Calculations on Mn5Ga8 (space group R3m) with r²SCAN yield a largest atomic moment of 3.49 μB, a magnetisation of 0.00 T, a size of the spin polarisation at Fermi level of 0.00 % and a lead of parallel spins over the best other order of -47 meV per magnetic atom.

Calculations on Heusler InAg2Gd with r²SCAN yield a largest atomic moment of 7.13 μB, a magnetisation of 0.00 T, a size of the spin polarisation at Fermi level of 0.00 % and a lead of parallel spins over the best other order of -14 meV per magnetic atom.

Calculations on cubic V2Sc2O7 (space group Fd-3m) with r2SCAN+U yield a largest atomic moment of 0.82 μB, a magnetisation of 0.20 T and a lead of parallel spins over the best other order of 5 meV per magnetic atom.

With HSE, we obtain for trigonal V4Ti2O9 (space group P-3c1) a largest atomic moment of 1.93 μB, a magnetisation of 0.00 T and a lead of parallel spins over the best other order of -102 meV per magnetic atom.

Calculations on rhombohedral Ru3CuO12 (space group R3c) with r2SCAN+U (remark: the magnetic order is undecided) yield a largest atomic moment of 0.15 μB and a magnetisation of 0.039 T.

With r²SCAN, we obtain for monoclinic IrCoV (space group P21/m) a largest atomic moment of 1.69 μB, a magnetisation of 0.21 T and a size of the spin polarisation at Fermi level of 37 %.

Experimentally, FeMn2SbO6 (ilmenite-type, Fe/Sb disordered, R-3) has a saturation moment per atom of 0.435 μB (ceramic, 10 K, SQUID magnetometry). With r2SCAN+U, we obtain for rhombohedral FeMn2SbO6 (space group R3) a largest atomic moment of 4.17 μB, a magnetisation of 0.51 T and a lead of parallel spins over the best other order of -99 meV per magnetic atom.

Calculations on Fe12As5 (space group R32) with r²SCAN yield a largest atomic moment of 2.99 μB, a magnetisation of 1.51 T and a size of the spin polarisation at Fermi level of 39 %.

Calculations on PrMn2Si2 (space group I4/mmm) with r²SCAN (remark: 4f moments left out) yield a largest atomic moment of 3.46 μB, a magnetisation of 0.00 T, a size of the spin polarisation at Fermi level of 0.00 % and a lead of parallel spins over the best other order of -89 meV per magnetic atom.

With r²SCAN, we obtain for SmEuIr4 (space group F-43m) (remark: 4f moments left out) a largest atomic moment of 6.65 μB, a magnetisation of 0.67 T, a size of the spin polarisation at Fermi level of 64 % and a lead of parallel spins over the best other order of 20 meV per magnetic atom.

With r²SCAN, we obtain for orthorhombic Ga3Co2La3 (space group Cmcm) a largest atomic moment of 1.57 μB, a magnetisation of 0.00 T, a size of the spin polarisation at Fermi level of 0.00 % and a lead of parallel spins over the best other order of -11 meV per magnetic atom.

Calculations on hexagonal Co3Mn2Si (space group P63/mmc) with r²SCAN yield a largest atomic moment of 3.73 μB, a magnetisation of 1.99 T, a size of the spin polarisation at Fermi level of 48 % and a lead of parallel spins over the best other order of 53 meV per magnetic atom.